In the lab, undoped Hf3N4 (I-43d) shows a band gap of 1.8 eV (at an unstated temperature, by x-ray absorption and emission). Mn substituting for Hf in cubic Hf3N4 in I-43d (1 in 12) was studied in HSE06 hybrid DFT (remark: doubtful: the moment doesn't fit the electron count, so bands are partly filled on this k-mesh), where its theoretical widest gap near the Fermi level equals 0.684 eV, its theoretical gap between filled and empty levels equals 0.000 eV, its net spin moment of the cell equals 3.75 μB and its largest spin moment on one atom equals 3.627 μB. Experiment gives undoped GaN (F-43m) a band gap of 3.28 eV. Within r2SCAN meta-GGA, Ga-site W in β-GaN (substitution level 1/16) (remark: doubtful: the moment doesn't fit the electron count, so bands are partly filled on this k-mesh) is found to have a theoretical widest gap near the Fermi level of 2.111 eV and a theoretical gap between filled and empty levels of 0.000 eV. Within rVV10, Zn₂GeSiN₄ in No. 6 is found to have a theoretical widest gap near the Fermi level of 0.756 eV and a theoretical gap between filled and empty levels of 0.756 eV. Within GGA-PBEsol, Se substituting for O in Ba4O3 in P-43m (1 in 12) is found to have a theoretical widest gap near the Fermi level of 1.038 eV and a theoretical gap between filled and empty levels of 0.096 eV. Within r2SCAN meta-GGA, B-site Ga (next to 1 As and 3 P) in Al₃B₃P₄As₂ in No. 8 (substitution level 1/6) is found to have a theoretical widest gap near the Fermi level of 0.752 eV and a theoretical gap between filled and empty levels of 0.752 eV. A neutral H-site vacancy (site 2 of 2) in HfTeH₂ in No. 160 (64-atom simulation cell) was studied in TASK, where its theoretical widest gap near the Fermi level equals 0.866 eV and its theoretical gap between filled and empty levels equals 0.000 eV. A neutral Cl-site vacancy in Cs₂HfF₄Cl₂ in No. 12 (36-atom simulation cell) was studied in HSEsol, where its theoretical widest gap near the Fermi level equals 4.575 eV, its theoretical gap between filled and empty levels equals 1.724 eV and its net spin moment of the cell equals 1 μB. When TiO2 (I41/amd) is measured, the band gap is 3.2 eV (anatase, bulk). Within DD-PBE0, anatase TiO₂ in No. 141 is found to have a theoretical widest gap near the Fermi level of 3.668 eV and a theoretical gap between filled and empty levels of 3.668 eV. Rh substituting for Pt in PtAgO2 in C2/m (1 in 6) was studied in HSE06 hybrid DFT, where its theoretical widest gap near the Fermi level equals 1.017 eV and its theoretical gap between filled and empty levels equals 0.000 eV. Ti₄Pt₄Ge₃Si in No. 160 was studied in HSE06 hybrid DFT, where its theoretical widest gap near the Fermi level equals 1.652 eV and its theoretical gap between filled and empty levels equals 1.652 eV. In the lab, undoped YCuO2 (phase not stated) shows an optical gap of 3.5 eV. Within HSE06 hybrid DFT, Cu-site Rh in delafossite YCuO₂ in No. 166 (substitution level 1/7) is found to have a theoretical widest gap near the Fermi level of 2.138 eV, a theoretical gap between filled and empty levels of 2.138 eV, a net spin moment of the cell of 2 μB and a largest spin moment on one atom of 1.414 μB. Within TASK, a neutral Br vacancy (10-fold site) in RaSrBr4 in R-3m (24-atom cell) is found to have a theoretical widest gap near the Fermi level of 4.718 eV and a theoretical gap between filled and empty levels of 2.214 eV. CaCu2O4 in Pmna was studied in HSE06 hybrid DFT, where its theoretical widest gap near the Fermi level equals 2.555 eV and its theoretical gap between filled and empty levels equals 2.555 eV. A neutral Te-site vacancy (next to 3 Mg and 1 Zn) in MgZn₄S₃Te₂ in No. 8 (30-atom simulation cell) was studied in PBE0, where its theoretical widest gap near the Fermi level equals 1.560 eV and its theoretical gap between filled and empty levels equals 1.560 eV. Ba substituting for Cs in CsKCl2F2 in I4mm (1 in 5) was studied in DD-RSH-CAM, where its theoretical widest gap near the Fermi level equals 5.411 eV, its theoretical gap between filled and empty levels equals 5.411 eV, its net spin moment of the cell equals 1 μB and its largest spin moment on one atom equals 0.484 μB. Within HSE06 hybrid DFT, Al-site Hg (site 2 of 2) in CaAl₂O₄ in No. 11 (substitution level 1/16) is found to have a theoretical widest gap near the Fermi level of 3.522 eV, a theoretical gap between filled and empty levels of 1.901 eV, a net spin moment of the cell of 1 μB and a largest spin moment on one atom of 0.282 μB. Within HSE06 hybrid DFT, an atomically thin sheet of LiH₂N is found to have a theoretical widest gap near the Fermi level of 4.138 eV and a theoretical gap between filled and empty levels of 4.138 eV. Bi substituting for Sc in LiSc2NbN4 in Fmm2 (1 in 8) was studied in HSE06 hybrid DFT, where its theoretical widest gap near the Fermi level equals 1.801 eV and its theoretical gap between filled and empty levels equals 1.801 eV. Within vdW-DF, Mo substituting for Ni in 2H-BaNiO3 in P63/mmc (1 in 6) is found to have a theoretical widest gap near the Fermi level of 0.692 eV and a theoretical gap between filled and empty levels of 0.692 eV. 6H-Ba₄Ta₂O₉ in No. 176 was studied in vdW-DF3-opt2, where its theoretical widest gap near the Fermi level equals 3.978 eV and its theoretical gap between filled and empty levels equals 3.978 eV. Within DFT-LDA, Se-site Br (site 2 of 2) in Zn₄SSeTe₂ in No. 160 (substitution level 1/6) (remark: doubtful) is found to have a theoretical widest gap near the Fermi level of 0.219 eV. Ga-site P in Ga₂S₂Te in No. 109 (substitution level 1/12) was studied in GGA-PBEsol, where its theoretical widest gap near the Fermi level equals 1.471 eV and its theoretical gap between filled and empty levels equals 1.471 eV. A neutral O-site vacancy (site 3 of 4) in SrCaU₂O₈ in No. 10 (24-atom simulation cell) was studied in B3PW91 (remark: doubtful), where its theoretical widest gap near the Fermi level equals 1.510 eV and its theoretical gap between filled and empty levels equals 1.510 eV. CsMnO6At in P312 was studied in r2SCAN meta-GGA, where its theoretical widest gap near the Fermi level equals 0.701 eV and its theoretical gap between filled and empty levels equals 0.646 eV. When undoped BaMgF4 (Cmc21) is measured, the optical gap is 9.5 eV (absorption onset from transmission and excitation spectra). Within N12-SX, F-site Cl (site 3 of 4) in BaMgF₄ in No. 36 (6.25% Cl doping) is found to have a theoretical widest gap near the Fermi level of 7.926 eV and a theoretical gap between filled and empty levels of 7.926 eV. A neutral As vacancy (next to 4 Al) in InAl3P2As2 in Amm2 (32-atom cell) was studied in rVV10, where its theoretical widest gap near the Fermi level equals 0.238 eV and its theoretical gap between filled and empty levels equals 0.000 eV. Within TPSSh, a neutral P-site vacancy (site 1 of 2) in P₂S₇ in No. 2 (36-atom simulation cell) is found to have a theoretical widest gap near the Fermi level of 1.255 eV, a theoretical gap between filled and empty levels of 1.255 eV, a net spin moment of the cell of 1 μB and a largest spin moment on one atom of 0.346 μB. In experiments on VCl3 (R-3), the band gap is 2.08 eV (film, 1 layer, 4.3 K, scanning tunnelling spectroscopy). Within B3LYP, neutral Cu in an interstitial position in VCl₃ in No. 162 (24-atom simulation cell) (remark: doubtful) is found to have a theoretical widest gap near the Fermi level of 1.499 eV. Within vdW-DF2, Se-site I (2-fold site) in a sheet of GaSe₂ (substitution level 1/48) is found to have a theoretical widest gap near the Fermi level of 0.552 eV and a theoretical gap between filled and empty levels of 0.268 eV. Within GGA-PBEsol, a neutral Ga antisite on the Y site (site 1 of 2) in YGaO₃ in No. 15 (40-atom simulation cell) is found to have a theoretical widest gap near the Fermi level of 2.888 eV and a theoretical gap between filled and empty levels of 2.888 eV. Ta2VO6 in P42/mnm was studied in SCAN0 (remark: not the ground state), where its theoretical widest gap near the Fermi level equals 2.332 eV, its theoretical gap between filled and empty levels equals 2.332 eV and its largest spin moment on one atom equals 2.593 μB. Within r²SCAN+rVV10, C-site P in NaCN₄H₃O in No. 51 (substitution level 1/4) (remark: doubtful) is found to have a theoretical widest gap near the Fermi level of 1.715 eV.